DFT results

ordered Sr0.75Ca0.25O (Pm-3m, cubic) was studied in PBEsol, where its lowest optical-branch frequency at the BZ center (negative for an imaginary mode) equals 68.15 cm^-1. Within LDA, Ta7Ir (Pm-3, cubic) is found to have an electronic DOS in a window of about ±0.2 eV centered on the Fermi energy of 0.844 states/eV per atom. ZrNbAl4 (F-43m) was studied in PBEsol, where its electronic DOS in a window of about ±0.4 eV centered on the Fermi energy equals 0.427 states/eV per atom. PtCuAl (Imm2, orthorhombic) was studied in r2SCAN+rVV10, where its mean atomic volume equals 13 A^3/atom. Ta6WPt (I4/mmm, tetragonal) was studied in PBEsol, where its formation energy equals -0.2 eV/atom. SrZrO3 (R-3c, rhombohedral) was studied in MACE-MPA-0 (machine-learned potential), where its formation energy equals -3.4 eV/atom. As measured, SrZrO3 (Pnma) has a formation enthalpy of -1767.3 kJ/mol, or -3.6634 eV/atom (298 K). Within PET-OMat-S (machine-learned potential), ordered Ga0.5Al0.5P (P-4m2, tetragonal) is found to have a mean atomic volume of 21 A^3/atom. ordered AlTe0.25Se0.25S0.5 (R3m, rhombohedral) (under an applied pressure of 1 GPa) was studied in vdW-DF3-opt2, where its calculated lowest direct bandgap equals 1.149 eV. Within PBEsol, RbCdYBr3Cl3 (P1, triclinic) is found to have a polycrystalline transverse sound velocity of 1.198 km/s and a Debye temperature from elastic constants of 123.2 K. Within r²SCAN, In5Ga2P7 (I-4m2) is found to have a formation energy of -0.4 eV/atom. Within PBEsol, ordered Sc0.75In0.25N (I4/mmm, tetragonal) (under an applied pressure of 3 GPa) (remark: without LO-TO splitting) is found to have a highest-frequency Γ mode without LO–TO splitting of 533 cm^-1. Mn2CdGe (I4mm, tetragonal) was studied in PBEsol, where its electronic DOS in a window of about ±0.2 eV centered on the Fermi energy equals 0.570 states/eV per atom, its mean magnitude of the group velocity on the Fermi surface equals 2.371 10⁵ m/s, its Voigt–Reuss–Hill shear modulus equals 59.26 GPa, its VRH Young's modulus equals 155.8 GPa, its C11 equals 286.8 GPa and its C12 equals 38.74 GPa. Zr3NbZn2 (P4/mmm, tetragonal) was studied in HSE06, where its formation energy equals -0.1 eV/atom. Within PBEsol, SrAg6F8 (R-3, rhombohedral) (+3% strain along [1-100], no Poisson relaxation) (remark: doubtful) is found to have a static ε_r of 12. Cu2CdSiSe4 (I-42m) was studied in PET-OMat-S+D3(BJ) (machine-learned potential), where its C44 equals 32.52 GPa, its VRH Poisson's ratio equals 0.350, its longitudinal wave speed c_L in a polycrystal equals 4.239 km/s, its polycrystalline transverse sound velocity equals 2.035 km/s and its Debye temperature from elastic constants equals 242.8 K. CsRbO (F-43m, cubic) was studied in MS2, where its calculated band gap equals 1.9 eV. Within HSE06, MAX-phase V2CGe (under an applied pressure of 3 GPa) is found to have a mean atomic volume of 11 A^3/atom. Within r²SCAN, Ag2Co5 (I4/mmm, tetragonal) (remark: doubtful: it relaxed to a cell whose proportions differ from the given one's by over 8%; without LO-TO splitting) is found to have a highest-frequency Γ mode without LO–TO splitting of 249 cm^-1. rutile TiO2 (P4_2/mnm, tetragonal) ([110], [001] shear strain component = +3.6%) was studied in HSE06+BSE, where its index of refraction at 589 nm (excitons included) equals 2.727. In experiments on unstrained TiO2 (rutile, P42/mnm), the refractive index is 2.58 (single crystal, at 633 nm). CoCuPd8 (Cmmm) was studied in HSEsol, where its net magnetic moment μ equals 0.5 μB per atom. Pb3SeTe2 (P-3m1) was studied in HSE06, where its calculated lowest direct bandgap equals 0.950 eV. Ba3In3Ge2SbO14 (P321) was studied in SevenNet-l3i5+D3(BJ) (machine-learned potential), where its C44 equals 23.76 GPa, its VRH Poisson's ratio equals 0.420, its longitudinal wave speed c_L in a polycrystal equals 4.271 km/s, its polycrystalline transverse sound velocity equals 1.584 km/s and its Debye temperature from elastic constants equals 211.2 K. Within PBEsol, tetragonal Pt2Si is found to have a lattice parameter a of 3.930 Å, a unit-cell parameter c of 5.940 Å, a ρ of 15.14 g/cm^3 and an average nearest-neighbor distance of 2.463 Å. When it is measured, a = 3.948, c = 5.963 Å (diffraction) and the density is 15.196 g/cm³ (α, ZrH2 type, at 34 at.% Si, X-ray density). Within r²SCAN, ordered In0.75Ga0.25P (Pm, monoclinic) is found to have a mean atomic volume of 24 A^3/atom. Hf2Zr3TiN6 (P-62m, hexagonal) was studied in PBEsol+SOC, where its electronic DOS in a window of about ±0.4 eV centered on the Fermi energy equals 0.308 states/eV per atom. B5N3PAs (Imm2) was studied in r2SCAN0, where its mean atomic volume equals 8 A^3/atom. Pd7Pb (I4/mmm, tetragonal) was studied in PET-OMAD-S (machine-learned potential), where its formation energy equals -0.1 eV/atom. Hf3S (R-3c) was studied in PBEsol, where its lowest optical-branch frequency at the BZ center (negative for an imaginary mode) equals 55.48 cm^-1. Within PBEsol, cubic perovskite SrSiO3 (remark: without LO-TO splitting) is found to have a highest-frequency Γ mode without LO–TO splitting of 623 cm^-1. Within GFN1-xTB (tight binding), Nb7Pt (P4/mmm, tetragonal) is found to have a lowest optical-branch frequency at the BZ center (negative for an imaginary mode) of 32.82 cm^-1. Within PET-MAD-S 1.6 (machine-learned potential), Sn3Si4Ge7 (R3m, rhombohedral) is found to have a mean atomic volume of 24 A^3/atom. Within r²SCAN, NaPdPS4 (I4/mcm) is found to have a calculated band gap of 1.4 eV.